formula  space group  system  expt.  method  remark  result
BeTe2Zn  P-4m2  gap: HSE06, wavelength: 589, thickness: 500  -  r²SCAN with spin-orbit coupling, by independent particles and with the shift to HSE06's gap, at long wavelengths  -  long-wavelength refractive index (IPA + SOC) 2.69; long-wavelength birefringence in the independent-particle approximation with spin-orbit coupling 0.019
OsRu3  P63/mmc  -  -  r2SCAN  -  ρ_calc 15.05 g/cm3; E_hull (compound itself excluded from the hull) 0 meV atom⁻¹; cohesive energy per atom 6.76 eV per atom; Fermi-level density of states 0.68 per eV per atom
IrAl3  P63/mmc  -  -  r2SCAN  -  E_form -0.74 eV per atom
Al2GaN3  Cmc21  temperature: 300  -  HSE06  -  c-axis lattice thermal conductivity at 300 K from the Boltzmann transport equation with HSE06 114.71 W/(m K)
CrPRu  Pnma  -  -  r2SCAN  -  E_form -0.63 eV per atom
Ge4O10Ti  P-1  -  -  r2SCAN  -  theoretical electronic band gap 2.34 eV
CsPPbS4  Pnma  -  -  BSE on r²SCAN  -  X-ray linear dichroism (XLD) at the phosphorus K edge 0.33 Mb; E_CBM − E_peak for the first P K-edge XANES peak (BSE) 0.8 eV
Ba2O10RbTa3  P4/mmm  -  -  r²SCANh  without LO-TO splitting  highest phonon wavenumber at q = 0 (without LO–TO splitting) 967 cm^-1
HfNTa2  P4/nmm  -  -  the Boltzmann equation for a metal (r²SCAN, scaled by Ziman's formula, with PBEsol's spin-orbit correction)  -  electrical resistivity due to phonon scattering at 77 K in the Ziman approximation, using r2SCAN with any correction for spin-orbit interaction 6.59 μΩ-cm
Ba2Mn2O5  Ama2  -  -  r²SCAN+U  -  cell volume per atom 14.7 Å³ per atom
BeGe2Sb4Zn  I-42m  -  -  HSE06  -  thermal-conductivity-weighted median phonon mean free path at 300 K from HSE06 BTE calculations 537.5 nm; four-phonon scattering fraction for heat-carrying phonons at 300 K (BTE, HSE06) 11.4 %; HSE06 gain in phonon thermal conductivity at 300 K on removing isotope scattering 3.9 %
As2CaO6  P-31m  -  -  PBE0  -  cell volume per atom 11.5 Å³ per atom
AlB6BiO18Sr6  R-3  -  -  harmonic phonons in HSE06 (as a correction to r²SCAN's)  -  ⟨ωph⟩ (HSE06) 474 cm^-1; HSE06 zero-point energy 88.2 meV atom⁻¹; lowest phonon frequency at cell-doubling wavevectors (HSE06, negative if imaginary) 49 cm^-1; upper limit of the phonon spectrum calculated with HSE06 1395 cm^-1; per-axis RMS thermal displacement of Sr atoms at 0 K from HSE06 0.0418 angstrom; average force constant of strontium (HSE06) 109.5 N/m
CaSe4Y3  Cmmm  -  -  r²SCAN+rVV10  -  difference in reflectivity between polarization directions at a wavelength of 633 nm 8 points; red-green coordinate a* minus yellow-blue coordinate b* -42.4
ZnGa2GeN4  Pmn21  carriers: electrons  -  PBEsol, with the gap widened to HSE06's  -  ε∞ (scissor-corrected to the HSE06 gap) 5.2; total (electronic + ionic) dielectric constant with the gap shifted to that of HSE06 9.9
NiCrO4 (nickel(II) chromate)  Cmcm  -  volume = 11.51 Å³/atom (diffraction)  r2SCAN  -  cell volume per atom 11.3 Å³ per atom
Ag3BaCd2  P6/mmm  -  -  r²SCAN, with independent particles  -  thin-film extinction coefficient (k) at λ = 248 nm 1.54; film n at 248 nm 1.32
Nb3Pd  Pm-3n  (211) surface  -  r2SCAN  -  workfunction 3.95 eV
Sc8InSe4  I4/m  -  -  r2SCAN  -  E_form -1.09 eV per atom
InMgSr3  Cmcm  -  -  r²SCAN+rVV10, for the best-conducting or the mean polarisation  -  lowest plasmon resonance energy (max-conductivity or avg. polarization) 9.52 eV
YFe5Ga7  Imm2  -  -  r2SCAN  -  E_form -0.27 eV per atom
HfS5SeZr  Pm  temperature: 300, mass of: Zr, mass: 178.5  -  Boltzmann equation in r²SCAN+D4, with Zr's mass set to 178.5  -  directionally averaged κL at 300 K from the r2SCAN phonon BTE with one element's mass altered 9.41 W/(m K); r2SCAN Boltzmann-transport lattice thermal conductivity κl along the best-conducting direction at 300 K after mass substitution on one element 18.37 W/(m K); κ_lat along the lowest-conductivity axis (T = 300 K, BTE, r²SCAN, mass of one atomic species changed) 1.16 W/(m K); lattice thermal conductivity anisotropy κ_max/κ_min at 300 K with one element's mass changed (BTE, r2SCAN) 15.80; mean phonon thermal conductivity of the isotopically pure crystal at 300 K from the Boltzmann transport equation in r2SCAN, with the mass of one element altered 9.57 W/(m K); average phonon linewidth-to-frequency ratio at 300 K from the r2SCAN Boltzmann transport equation with the mass of one element modified 1.32 %
Sc2Se2Te  Immm  -  -  r2SCAN  -  B0 47 GPa
Cu3Pd2Tb  P6/mmm  -  -  r2SCAN  -  shear modulus 54 GPa; elastic modulus (E) 142 GPa
La3Ga5GeO14  P321  -  -  r2SCAN  without LO-TO splitting  highest phonon wavenumber at q = 0 (without LO–TO splitting) 772 cm^-1
Sr2Mg16In  Cm  spin-orbit: if heavy  -  linear response in r²SCAN  -  electron-phonon interaction constant λ 0.26
(10-11)-oriented magnetoplumbite-type calcium hexaluminate surface  -  -  -  r²SCAN+rVV10  perhaps lowered by a distortion  specific surface energy 2.59 J/m2
(0001)-oriented CuLuS2 surface  P63/mmc  -  -  r2SCAN  -  specific surface energy 0.19 J/m2
L12 Ag3Mg  Pm-3m  -  -  phonons alone in r²SCAN, at 300 K  -  electron MFP at 300 K from r²SCAN 28.5 nm
Cu3NbTe2Se2  Cmm2  -  -  HSE06 with spin-orbit coupling  -  Rashba contribution to the spin texture at the valence band edge (HSE06) 93 %
Rh2Zr5  C2/c  -  -  r2SCAN  -  spectral width of the hyperbolic region 0.00 eV; CIELAB chroma 5; CIELAB lightness 78.7; color coordinate a* -1; b* 5; minimum ħω_p over polarizations 1.69 eV
HfO5Sc2  Cmcm  -  -  G0W0 with spin-orbit coupling  -  theoretical electronic band gap 7.37 eV